First-principles data

epsilon-Ti₂N, -1.6% biaxial strain in the (001) plane
functional: r2SCAN meta-GGA
volume: 12.0 Å³ per atom
experiment: unstrained Ti2N (P42/mnm): volume = 12.37 Å³/atom (diffraction)

PbSn3O4 in Cm, at 0.5 GPa
functional: DFT-LDA
volume: 16.8 Å³ per atom

Pt₃Cd₃Ga₂ in Pmm2, no. 25
functional: DFT (PBE)
volume: 18.5 Å³ per atom

Mg₅ZnO₆ in C2/m, no. 12
functional: DFT (PBEsol)
volume: 9.4 Å³ per atom